DFT results

Crystal & Symmetry & System & Method & Result & expt. \\
\hline
GaInNSb & R3m & - & rVV10 & electronic density of states near the Fermi level (within about 0.2 eV) 0.250 states/eV per atom & - \\
BP (boron monophosphide) & P$\bar{6}$m2 & +2% isotropic strain within the (0001) plane & rev-vdW-DF2 & average in-plane normal stress (+ tensile, − compressive) 9.283 GPa & - \\
CsCu$_{2}$Br$_{3}$ & Cmcm & - & r²SCAN & formation energy per atom -1.04 eV atom⁻¹ & - \\
fergusonite yttrium orthoniobate & C2/c & +0.75% uniaxial strain parallel to [001] & r2SCAN+rVV10 & calculated electronic band gap 4.03 eV & unstrained YNbO4 (monoclinic fergusonite, C2/c): band gap 4.56 eV (powder, 300 K, diffuse reflectance) \\